YBa₂S₃ [#164]; HSEsol; calculated band gap: 0.00 eV
Li2PtO3 [C2/m], at 10 GPa; r2SCAN+D3(BJ); calculated band gap: 2.57 eV [measured: Li2PtO3 (C2/m) at ambient pressure: band gap = 2.3 eV (UV-visible reflectance)]
H₂HgNCl [#51], uniaxial strain ε = -1% along [010]; optB86b-vdW; calculated band gap: 2.55 eV
Ga₆InP₇ [#44], +1.6% equibiaxial strain in (001); DFT-HSE06; calculated band gap: 2.01 eV